Computed values

tetragonal BaBe2P2 (space group I4/mmm) by SCAN => E_form -0.9 eV atom⁻¹
Mo2PtRh (space group Pmm2) by PBEsol => average DOS within approximately ±0.2 eV of the Fermi level 0.566 states/eV per atom, mean magnitude of the group velocity on the Fermi surface 5.289 10⁵ m/s, Hill-averaged shear modulus G_H 168.4 GPa, E_Hill 426.1 GPa, isotropically averaged Drude plasma energy 5.904 eV, ρ_0λ averaged over transport directions 8.632 10⁻¹⁶ Ω m²
hexagonal VCuNi (space group P-6m2), keeping the VPtNi lattice by r²SCAN => average DOS within approximately ±0.2 eV of the Fermi level 0.842 states/eV per atom, mean magnitude of the group velocity on the Fermi surface 3.011 10⁵ m/s, spin polarization near the Fermi level 18.20 %
orthorhombic GaAl2P3 (space group Immm) by r²SCAN => crystal density 3.663 g/cm^3, average nearest-neighbor distance 2.522 angstrom, a 3.594 angstrom, b-axis length 5.061 angstrom, lattice parameter c 10.80 angstrom, avg. NN distance at the P site (6 neighbors) 2.539 angstrom
orthorhombic Y2Co4AlGa3 (space group Amm2) by PBEsol => bulk modulus 124 GPa
trigonal Mo2ZrCN2 (space group P3m1) by PBEsol => average DOS within approximately ±0.2 eV of the Fermi level 0.492 states/eV per atom, Hill-averaged shear modulus G_H 115.1 GPa, E_Hill 307.1 GPa, elastic stiffness coefficient c11 493.2 GPa, elastic stiffness coefficient c12 195.8 GPa, elastic stiffness coefficient c13 241.7 GPa
3R-TaSe2 (space group R3m) by r²SCAN+rVV10 => average DOS within approximately ±0.4 eV of the Fermi level 0.628 states/eV per atom
tetragonal MnGaSi (space group I4/mmm), (001) biaxial strain, ε = -1% by SevenNet-0 (machine-learned potential) (remark: doubtful: it relaxed to a cell whose proportions differ from the given one's by over 8%) => lowest optical phonon frequency at Γ (imaginary shown as negative) 58.51 1/cm
monoclinic In2GaAlSe4 (space group C2), (001) biaxial strain, ε = +1.5% by PBEsol => strain-induced change in total energy 1.768 meV/atom, avg. in-plane stress (+ = tension) 0.688 GPa
InS (space group Pnnm), -0.5% biaxial strain in the (001) plane by PBEsol (remark: without LO-TO splitting) => highest-frequency Γ mode without LO–TO splitting 321 1/cm [observed: unstrained InS (Pnnm): highest zone-centre phonon 317.6 cm⁻¹ (single crystal, 300 K, Raman scattering)]
anti-CdI2-type Ta2C, under biaxial strain of +1.6% in the (11-20) plane, other dimensions fixed by HSE06 => lowest optical phonon frequency at Γ (imaginary shown as negative) 119.0 1/cm
tetragonal SrTiPt2Ga (space group I-4m2), under biaxial strain of -1.5% in the (001) plane, other dimensions fixed by PET-OMAD-S (machine-learned potential) (remark: without LO-TO splitting) => highest-frequency Γ mode without LO–TO splitting 256 1/cm